Pb₃GeTeSe₃ [Cm], substitutional Cl impurity at the Se site (ClSe) (6-fold site), 16.7% Cl-doped by GGA-PBE (remark: doubtful) → lattice parameter a 8.997 Å, lattice constant b 8.966 Å
ordered Zr₀.₅Ti₀.₅C [R3̄m] by r2SCAN meta-GGA → lattice parameter a 3.211 Å, lattice constant c 15.65 Å
InGa₂N₃ [P6₃mc] by GGA-PBEsol → lattice parameter a 3.294 Å, lattice constant c 16.22 Å
In₆As₅Sb [Pm], substitutional Ge impurity at the As site (GeAs) (site 4 of 5), 1/10 substitution by r2SCAN meta-GGA → lattice parameter a 7.569 Å, lattice constant b 4.362 Å, lattice constant c 10.75 Å, mean distance between the dopant and its 4 nearest neighbours 2.611 Å, relative change in mean atomic volume -0.122 %
CaCrF4 [I4/mcm], O substituting for F, 1 in 16 by r2SCAN meta-GGA → lattice parameter a 5.376 Å, lattice constant c 10.56 Å, average distance from the dopant atom to the nearest neighboring atom 1.900 Å, relative change in mean atomic volume -2.316 %
EuSn₃ [P4/mmm] by GGA-PBEsol → lattice parameter a 4.684 Å, lattice constant c 4.675 Å
Zr₃O [P6₃22], substitutional W impurity at the Zr site (WZr), 1/18 substitution by GGA-PBEsol → lattice parameter a 5.549 Å, lattice constant c 5.138 Å, mean distance between the dopant and its 2 nearest neighbours 2.168 Å, relative change in mean atomic volume -1.806 %
In4Sb3As [P3m1] by GGA-PBEsol → lattice parameter a 4.526 Å, lattice constant c 14.88 Å
Sn3PbSe4 [Pm-3m], Ge substituting for Pb, 1 in 4 by r2SCAN meta-GGA → lattice parameter a 6.015 Å, relative change in mean atomic volume -1.710 %
CdGeP2 [R3m], Al substituting for Ge, 1 in 7 by GGA-PBEsol → lattice parameter a 3.977 Å, lattice constant c 19.77 Å, mean distance between the dopant and its 4 nearest neighbours 2.433 Å, relative change in mean atomic volume -0.667 %
ordered Zr₀.₄Ti₀.₆N [C2/m], substitutional Sn impurity at the Ti site (SnTi) (site 1 of 2), 1/9 substitution by GGA-PBE → lattice parameter a 10.42 Å, lattice constant b 3.142 Å, lattice constant c 7.696 Å, mean distance between the dopant and its 6 nearest neighbours 2.215 Å, relative change in mean atomic volume 2.330 %
Os₃Sn₁₅O₁₄ [Cm], substitutional F impurity at the O site (FO) (site 3 of 10), 1/14 substitution by r2SCAN meta-GGA → lattice parameter a 12.49 Å, lattice constant b 7.182 Å, lattice constant c 12.99 Å, mean distance between the dopant and its 3 nearest neighbours 2.260 Å, relative change in mean atomic volume 0.967 %
ordered Mg₀.₂₅Zn₀.₇₅O [Pm] by r2SCAN meta-GGA → lattice parameter a 5.573 Å, lattice constant b 3.229 Å, lattice constant c 10.70 Å, volumetric mass density 4.987 g cm⁻³, average nearest-neighbor distance ⟨d_NN⟩ 1.968 Å, lattice angle β of the conventional cell 100.2 deg
CSi₃ [Pm], substitutional As impurity at the Si site (AsSi) (site 9 of 9), 1/18 substitution by GGA-PBEsol → lattice parameter a 6.143 Å, lattice constant b 3.453 Å, lattice constant c 8.564 Å, mean distance between the dopant and its 3 nearest neighbours 2.220 Å, relative change in mean atomic volume 3.186 %
ZrSiC₂ [P3m1], substitutional La impurity at the Zr site (LaZr) (site 1 of 2), 1/8 substitution by GGA-PBE → lattice parameter a 3.355 Å, lattice constant c 11.31 Å, mean distance between the dopant and its 4 nearest neighbours 2.363 Å, relative change in mean atomic volume 2.321 %
Nb₂Cr₂CN [P4mm] by GGA-PBEsol → lattice parameter a 3.035 Å, lattice constant c 7.222 Å
InCu₇O₄ [C2/m], substitutional N impurity at the O site (NO) (4-fold site), 1/12 substitution by GGA-PBEsol → lattice parameter a 6.530 Å, lattice constant b 5.845 Å, lattice constant c 8.757 Å, mean distance between the dopant and its 4 nearest neighbours 1.808 Å, relative change in mean atomic volume -1.527 %
TaSi₃C₄ [P3m1] by GGA-PBE → lattice parameter a 3.165 Å, lattice constant c 10.62 Å
BiSbSTe₂ [R3m] by PBE+D3(BJ) → lattice parameter a 4.193 Å, lattice constant c 29.14 Å
ordered NaMgSb₀.₇₅P₀.₂₅ [Cm] by r2SCAN meta-GGA → lattice parameter a 21.07 Å, lattice constant b 4.642 Å, lattice constant c 8.037 Å
c-sodium tetrathioantimonate by r2SCAN meta-GGA → lattice parameter a 7.165 Å, volumetric mass density 2.880 g cm⁻³, average nearest-neighbor distance ⟨d_NN⟩ 2.569 Å, shortest interatomic distance 2.347 Å [experiment: a = 7.191 Å (powder XRD)]
NbSiC₂ [R3m], substitutional P impurity at the C site (PC) (next to 3 Nb and 1 Si), 1/14 substitution by GGA-PBE → lattice parameter a 3.211 Å, lattice constant c 17.09 Å, mean distance between the dopant and its 4 nearest neighbours 2.376 Å, relative change in mean atomic volume 2.632 %
TiMoS4 [Cm] by PBE+D3(BJ) → lattice parameter a 11.71 Å, lattice constant b 3.200 Å, lattice constant c 5.631 Å, volumetric mass density 4.347 g cm⁻³, average nearest-neighbor distance ⟨d_NN⟩ 2.396 Å, lattice angle β of the conventional cell 99.77 deg
barium titanium oxide [Pm3̄m] by DFT-LDA → lattice parameter a 3.939 Å [experiment: a = 4.012 Å (cubic perovskite, cubic phase, stable above 393 K)]